Simulation summary

When Hf$_4$GeC$_3$ (P6$_3$/mmc, #194) is calculated with DFT-r2SCAN, the states at the Fermi level is 0.23 per eV per atom.
We ran DFT-r2SCAN on CoCeGe$_3$ (I4mm, #107) and found that its volume is 18 Å³/atom. As measured, it has a volume of 18.34 Å³/atom (diffraction).
When Li$_3$MnVP$_3$O$_{12}$ (P$\bar{1}$, #2) is calculated with r2SCAN+U, the mean Bader basin volume (Li) is 3.2 Å³, the mean Bader basin volume (Mn) is 9.9 Å³, the mean Bader basin volume (V) is 6.9 Å³, the mean Bader basin volume (P) is 2.8 Å³ and the mean Bader basin volume (O) is 15.5 Å³.
We ran DFT-r2SCAN on Ni$_2$Fe (C2/m, #12) (remark: metallic, and in good metals electrons carry most of the heat) and found that its bulk over shear modulus is 2.40, its longitudinal sound speed is 5.97 km/s, its transverse sound speed is 3.09 km/s, its mean sound speed is 3.46 km/s, its Debye temperature is 463 K and its minimum lattice thermal conductivity is 1.4 W/(m K).
We ran DFT-r2SCAN on Au$_2$Cu$_8$Pt (Immm, #71) and found that its electrons per atom (filled shells, Pt 5d) is 9.3, its band centre from the Fermi level (filled shells, Pt 5d) is -3.40 eV, its electrons per atom (filled shells, Cu 3d) is 9.8, its band centre from the Fermi level (filled shells, Cu 3d) is -2.73 eV, its electrons per atom (filled shells, Au 5d) is 9.8 and its band centre from the Fermi level (filled shells, Au 5d) is -4.71 eV.
When Cu2InF8 (C2/m) is calculated with DFT-r2SCAN, the shear modulus is 31.1 GPa, the Young's modulus is 82.5 GPa, the Poisson ratio is 0.33, the density is 4.90 g/cm³, the hydrostatic bulk modulus is 75.5 GPa and the universal anisotropy index is 1.7.
When Ag$_3$Pd$_2$Y$_3$ (P$\bar{6}$2m, #189) is calculated with DFT-r2SCAN, the electrons per atom (filled shells, Y 4d) is 2.0, the band centre from the Fermi level (filled shells, Y 4d) is -2.43 eV, the electrons per atom (filled shells, Pd 4d) is 9.3, the band centre from the Fermi level (filled shells, Pd 4d) is -3.56 eV, the electrons per atom (filled shells, Ag 4d) is 9.8 and the band centre from the Fermi level (filled shells, Ag 4d) is -5.10 eV.
When CdV$_2$O$_{10}$P$_2$ (Fdd2, #43) is calculated with r2SCAN+U, the other spins edge below the valence band top is 1.36 eV and the other spins edge above the conduction band bottom is 0.86 eV.
When SrCuSi3 (I4mm) is calculated with DFT-r2SCAN, the formation energy is -0.3 eV/atom.
When Tl$_9$CmTe$_6$ (I4/m, #87) is calculated with r2SCAN+rVV10, the net moment is 0.00 μB per formula unit.
When Rb2CaPaSe4 (P2/m) is calculated with r2SCAN+rVV10 shifted to the HSE06 gap, the refractive index at long wavelengths is 2.12, the electronic permittivity is 4.48, the refractive index at 589 nm is 2.21, the birefringence at long wavelengths is 0.103, the birefringence at 589 nm is 0.135 and the onset of direct absorption at 1 per μm is 2.46 eV.
We ran r2SCAN+rVV10 on Ga$_2$Ca$_5$Sb$_6$ (Pbam, #55) and found that its electron effective mass is 0.29 m_e.
When WCrAl (P3m1) is calculated with DFT-r2SCAN, the calculated band gap with spin-orbit coupling is 0.00 eV.
We ran DFT-r2SCAN on V$_2$Cu$_2$CaO$_8$ (P2$_1$/c, #14) and found that its calculated band gap is 1.3 eV.
When Rh$_2$HfP$_2$ (P$\bar{3}$m1, #164) is calculated with DFT-r2SCAN, the electrons per atom (filled shells, Hf 5d) is 3.2, the band centre from the Fermi level (filled shells, Hf 5d) is -3.36 eV, the electrons per atom (filled shells, Rh 4d) is 8.2, the band centre from the Fermi level (filled shells, Rh 4d) is -3.48 eV, the electrons per atom (filled shells, P 3p) is 3.5 and the band centre from the Fermi level (filled shells, P 3p) is -5.19 eV.
When C4H2Cl2O3 (P-1) is calculated with r2SCAN+rVV10 shifted to the HSE06 gap, the refractive index at 589 nm (at 4° from b) is 1.72, the refractive index at 589 nm (at 16° from c) is 1.73 and the refractive index at 589 nm (nearly perpendicular to the bc plane) is 1.84.